formula; space group; system; theory; remark; result; observed
Ti4La2NaKO12; Imm2, No. 44; -; PBE0; doubtful: it includes the strain energy of another functional's geometry; ΔE_mix vs. Amm2 KLaTi2O6 and Amm2 NaLaTi2O6 1.076 meV/atom; -
CrO3; Ama2, No. 40; neutral vacancy on the Cr sublattice (V(Cr)), 32-atom cell; r2SCAN+rVV10; -; calculated ε(lowest unoccupied) − ε(highest occupied) 0.893 eV; -
ZnCdMg2O4; Cm, No. 8; substitutional In impurity at the Cd site (In(Cd)) (site 2 of 2), 1 in 4; r2SCAN; -; "calculated largest spacing between adjacent energy levels near the Fermi level 1.679 eV; calculated ε(lowest unoccupied) − ε(highest occupied) 0.000 eV"; -
Cu3Ni2Co(110) slab; Pmmm, No. 47; 6.2 Å film; PBE; -; net spin moment 0.48 μB per atom; -
In2AsSb; P3m1, No. 156; -; PET-OMat-S+D3(BJ) (machine-learned potential); -; mean atomic volume 31.8 Å3/atom; -
BiSb3S4Te2; -; free-standing 2D crystal; r2SCAN; doubtful; ionization energy 6.16 eV; -
rocksalt InSe(110) slab; -; 6.3 Å film; LDA; doubtful; density of electronic states g(E) within roughly 0.2 eV on either side of the Fermi level 0.407 states/eV per atom; -
GaAl2In3N6; Cm, No. 8; substitutional C impurity at the N site (C(N)) (site 4 of 4), 1 in 24; r2SCAN; -; "calculated largest spacing between adjacent energy levels near the Fermi level 0.467 eV; calculated ε(lowest unoccupied) − ε(highest occupied) 0.000 eV"; -
MnZn3; P63/mmc; -; vdW-DF; -; "density of electronic states g(E) within roughly 0.2 eV on either side of the Fermi level 0.448 states/eV per atom; near-EF spin polarization -28.03 %; maximum spin magnetic moment on a single atom 3.347 Bohr magnetons"; MnZn3 (α): ordered moment = 2.5 μB (for Mn, neutron diffraction)
Sn2CGe; Pmn2_1, No. 31; -; CHGNet 0.3.0 (machine-learned potential); -; mean atomic volume 21.9 Å3/atom; -
BN; P-6m2, No. 187; free-standing 2D crystal, 5 layers; HSE06@PBE; -; calculated energy band gap 5.70 eV; BN (P-6m2): optical gap = 6.1 eV (film, 1 layer, 10 K, deep-UV reflectance and photoluminescence)
MoSeTe; P-3m1, No. 164; -; LDA; -; mean atomic volume 21.5 Å3/atom; -
Pt2Ru; Immm, No. 71; -; MS2; -; density of electronic states g(E) within roughly 0.4 eV on either side of the Fermi level 1.326 states/eV per atom; -
Ga2SeS; R3m; sheet, 1 layer; r2SCAN+D3(BJ); doubtful; electron affinity 3.61 eV; -
Al3Ru2(001) slab; I4/mmm, No. 139; 14.4 Å film; PBE; -; "mean NN distance 2.543 Å; film thickness (nucleus to nucleus) 12.61 Å; closest atom–atom distance 2.489 Å"; -
BiLi3; Immm, No. 71; -; PBEsol; -; mean atomic volume 18.3 Å3/atom; -
A15 AlMo3; Pm-3n, No. 223; substitutional Hg impurity at the Al site (Hg(Al)), 1 in 8; PBEsol; -; density of electronic states g(E) within roughly 0.4 eV on either side of the Fermi level 0.446 states/eV per atom; -
TiNbAlC; P-3m1; neutral Ti interstitial, 32-atom cell, from the pure elements; PET-MAD-S 1.6 (machine-learned potential); -; defect formation enthalpy ΔHf 2.75 eV; -
GeS2; P4_2/nmc, No. 137; free-standing 2D crystal, 3 layers; PBE+D3(BJ); -; "mean NN distance 2.250 Å; thickness excluding van der Waals radii 13.69 Å; average interlayer spacing 5.421 Å"; -
NbMoCo4; F-43m; Fe substituting for Co, 25% Fe; PBE; -; "density of electronic states g(E) within roughly 0.4 eV on either side of the Fermi level 1.392 states/eV per atom; near-EF spin polarization -0.11 %; total spin magnetic moment of the cell 3.559 Bohr magnetons; maximum spin magnetic moment on a single atom 1.891 Bohr magnetons"; -
GaAlN2(11-20) slab; P3m1, No. 156; 4.8 Å film; PBE; -; surface energy 1.99 J m-2; -
Mg2SrCO; P3m1, No. 156; -; LDA; -; calculated energy band gap 0.00 eV; -
HfTiC2; R-3m; P substituting for C, 1 in 14; PET-OMat-S (machine-learned potential); -; substitution energy E_sub 0.31 eV; -
In2PSb; R3m, No. 160; -; WC; doubtful; density of electronic states g(E) within roughly 0.4 eV on either side of the Fermi level 0.058 states/eV per atom; -
In2ZnS4; -; free-standing 2D crystal; r2SCAN+D3(BJ); doubtful; electron work function 6.70 eV; -
SnHfO4; Cmmm, No. 65; -; LDA; -; "lattice constant a 6.722 Å; b 6.773 Å; c-axis length 3.176 Å; calculated density 8.298 g/cm³; mean NN distance 2.058 Å; closest atom–atom distance 2.054 Å"; -
FeB-type TiSi; Pnma; (001) surface, 10.0 Å film; PBEsol; -; density of electronic states g(E) within roughly 0.2 eV on either side of the Fermi level 0.875 states/eV per atom; -
InBP2; R3m; (11-20) surface, 3.7 Å film; vdW-DF-cx; -; surface energy 0.42 J m-2; -
beta-Si3N4(0001) slab; -; 4.4 Å film; LAK; -; calculated direct band gap 1.859 eV; bulk Si3N4 (cubic spinel, Fd-3m): band gap = 4.8 eV (powder, soft X-ray absorption and emission spectroscopy)
face-centered tetragonal In(110) slab; -; 14.6 Å film; PBE; -; density of electronic states g(E) within roughly 0.2 eV on either side of the Fermi level 0.441 states/eV per atom; -
Ga5P4As; Cm, No. 8; -; SevenNet-l3i5 (machine-learned potential); -; lowest ω_opt(Γ) (< 0 if imaginary) 76.13 cm^-1; -
WHfC(11-20) slab; P3m1, No. 156; 7.8 Å film; PBE; -; surface energy 2.93 J m-2; -